Calculated properties

1. IrO2 (space group P42/mnm): DFT-r2SCAN G 109 GPa, Young's modulus (Y) 291 GPa
2. Y15ThN16 (space group Im-3m): DFT-r2SCAN ρ 6.25 g/cm³, energy above the convex hull of competing phases -2 meV/atom, E_coh per atom 6.46 eV per atom, D(E_F) 0.08 per eV per atom
3. K2PdS4Sn (space group I4/mcm), (110) surface plane: r²SCAN+rVV10 surface energy σ 0.38 J/m2
4. O6Sc2Te (space group P321), neutral vacancy on the O sublattice: DFT-r2SCAN net magnetic moment of the vacancy supercell relative to the pristine supercell 0.00 μB
5. CsGe3Ni3 (space group P-3m1), scheme: MBD-FI, parts: layers: HSE06 without dispersion (on r²SCAN+rVV10's structures) HSE06 exfoliation energy without dispersion correction 6.4 meV/Å²
6. orthorhombic GeS (space group Pnma): DFT-r2SCAN calculated direct gap E_g^dir 1.26 eV; vs experimental value: smallest direct gap 1.6 eV (single crystal, room-temperature absorption)
7. Al4Ru4ScZr (space group Cmmm): DFT-r2SCAN total magnetic moment per atom 0.00 Bohr magnetons per atom
8. Na3SbTe3 (space group P2_13): DFT-HSE06 calculated VBM–CBM gap 2.08 eV
9. AsCa12Ga11N36Si12 (space group P1), substitutional B impurity at the Si site: the study of a defect (r²SCAN, against HSE06's band edges) impurity formation energy for a Fermi level at the center of the band gap 0.67 eV
10. Ba2IO4P (space group P2_1/c): r²SCAN+rVV10 E_f -3.02 eV per atom
11. Bi12O20Sn (space group I23): a fit to the RPA's screening (on r²SCAN's bands) range-separation parameter μ 1.29 Å⁻¹
12. Ba2O (space group Ibam): r²SCAN+rVV10 (remark: the magnetic order is undecided) total magnetic moment per atom 0.07 Bohr magnetons per atom